Simulation summary

- AlW2ZrC2 (P6_3/mmc): TM (remark: doubtful: the average over energy may be far from the value at the Fermi level itself, and can even change the other way) density of states within about 0.4 eV of the Fermi level 0.444 states/eV per atom
- Au2Pd9Mn (P4/mmm): PBEsol density of states within about 0.4 eV of the Fermi level 1.125 states/eV per atom, spin polarisation near the Fermi level 4.90 %, largest spin moment on one atom 3.838 μB, magnetocrystalline anisotropy (positive for an easy axis) 0.016 meV/atom, magnetocrystalline anisotropy per volume (positive for an easy axis) 0.176 MJ/m³, orbital moment of the most magnetic element 0.008 μB
- Mn8VW3 (P3m1), biaxially strained by +2.4% in the (0001) plane: r2SCAN density of states within about 0.4 eV of the Fermi level 1.318 states/eV per atom, energy relative to the unstrained cell 20.56 meV/atom, mean in-plane stress, positive in tension 11.32 GPa
- Pt3Pd3Ta2Mg4 (P4/mmm): HSE12s density of states within about 0.4 eV of the Fermi level 0.355 states/eV per atom
- Ni3ZrSi2 (C2/m): r2SCAN density of states within about 0.4 eV of the Fermi level 0.544 states/eV per atom
- PdCo5Ti6 (Immm): PBEsol density of states within about 0.4 eV of the Fermi level 1.229 states/eV per atom, spin polarisation near the Fermi level 6.15 %, largest spin moment on one atom 0.731 μB
- FeGaCu2O4 (P-6m2), +1.5% shear, axes [1-100] and [0001]: PBEsol density of states within about 0.4 eV of the Fermi level 0.367 states/eV per atom, spin polarisation near the Fermi level -91.12 %, largest spin moment on one atom 0.922 μB
- Ni4YB (P6/mmm), under biaxial strain of +1% in the (0001) plane, other dimensions fixed: LDA density of states within about 0.4 eV of the Fermi level 0.611 states/eV per atom
- yttrium ruthenate pyrochlore, -1% uniaxial strain parallel to [001]: PBEsol density of states within about 0.4 eV of the Fermi level 0.696 states/eV per atom, spin polarisation near the Fermi level -13.59 %, largest spin moment on one atom 0.215 μB; vs experiment: unstrained Y2Ru2O7 (Fd-3m): ordered moment = 1.36 μB (for Ru, roughly, by neutron scattering)
- AgZrHf (I4mm): SG4 density of states within about 0.4 eV of the Fermi level 0.638 states/eV per atom
- SrFeCr2O8 (P-3m1): PBEsol+SOC density of states within about 0.4 eV of the Fermi level 0.265 states/eV per atom, largest spin moment on one atom 3.530 μB, largest orbital moment on one atom, in size 0.069 μB
- RhPtCa2Si2 (P2_1/m), biaxially strained by +0.75% in the (001) plane: AM05 density of states within about 0.4 eV of the Fermi level 0.569 states/eV per atom
- ZnLiRu2Sc8 (I4/mmm): PBEsol density of states within about 0.4 eV of the Fermi level 1.090 states/eV per atom
- Ga2MnPO8 (Cmmm): r2SCAN density of states within about 0.4 eV of the Fermi level 0.338 states/eV per atom, spin polarisation near the Fermi level 61.23 %, largest spin moment on one atom 2.474 μB
- Zn2MnBa2As2O2 (I4/mmm), AFM, alternating (101) planes: r2SCAN density of states within about 0.4 eV of the Fermi level 0.080 states/eV per atom, largest spin moment on one atom 4.321 μB
- CdSiAs2 (cadmium silicon arsenide) (Amm2): HSE06 density of states within about 0.4 eV of the Fermi level 0.174 states/eV per atom
- Hf4CO (I4_1md): r2SCAN density of states within about 0.4 eV of the Fermi level 0.385 states/eV per atom
- Mo2CrO8 (P-3m1): SCAN density of states within about 0.4 eV of the Fermi level 0.299 states/eV per atom, spin polarisation near the Fermi level 98.59 %, largest spin moment on one atom 2.020 μB
- AgPb2As3 (Cc), on the lattice of AgGe2As3: r2SCAN density of states within about 0.4 eV of the Fermi level 0.431 states/eV per atom
- FePdSb (P4/nmm), spins up-down-up-down: HSE06 density of states within about 0.4 eV of the Fermi level 0.326 states/eV per atom, largest spin moment on one atom 3.222 μB
- TiHf3S4Se4 (P-3m1): LDA density of states within about 0.4 eV of the Fermi level 0.199 states/eV per atom
- Rh3Ni3Ru2Al8 (P4/mmm), P4/mmm order with 50% unlike pairs: r2SCAN density of states within about 0.4 eV of the Fermi level 0.327 states/eV per atom
- MoTiSi2C4 (P3m1): PBEsol density of states within about 0.4 eV of the Fermi level 0.316 states/eV per atom
- PdReO4 (P2_1/c): AM05 density of states within about 0.4 eV of the Fermi level 0.461 states/eV per atom
- V7NbC8 (P3m1): r2SCAN density of states within about 0.4 eV of the Fermi level 0.677 states/eV per atom
- CrPt2Cd (P4/mmm): HSE06 density of states within about 0.4 eV of the Fermi level 0.510 states/eV per atom, largest spin moment on one atom 3.376 μB
- NpSi2 (neptunium disilicide) (C2/c), +2.4% uniaxial strain parallel to [010]: PBEsol density of states within about 0.4 eV of the Fermi level 1.867 states/eV per atom, largest spin moment on one atom 3.349 μB, energy relative to the unstrained cell 7.065 meV/atom, uniaxial stress, positive in tension 4.883 GPa
- AgSbO (Pnma): r2SCAN density of states within about 0.4 eV of the Fermi level 0.127 states/eV per atom, shear modulus (Hill average) 5.54 GPa, Young's modulus (Hill average) 16.05 GPa, Poisson's ratio (Hill average) 0.448, longitudinal speed of sound in a polycrystal 3.030 km/s, transverse speed of sound in a polycrystal 0.931 km/s
- VWO4 (I4_1md), -1.5% uniaxial strain parallel to [100]: WC density of states within about 0.4 eV of the Fermi level 0.393 states/eV per atom
- CuCoCa2O4 (Immm), ordering with Immm symmetry, 50% of pairs unlike: r²SCAN+rVV10 density of states within about 0.4 eV of the Fermi level 0.322 states/eV per atom, spin polarisation near the Fermi level -67.36 %, largest spin moment on one atom 2.603 μB
- Au2AgPd4 (C2), C2 site ordering: r2SCAN density of states within about 0.4 eV of the Fermi level 0.981 states/eV per atom, energy relative to the C2/c order -0.937 meV/atom
- Pt5Ni3Si4 (I-42m), ordering with I-42m symmetry, 58% of pairs unlike: HSE06 density of states within about 0.4 eV of the Fermi level 0.316 states/eV per atom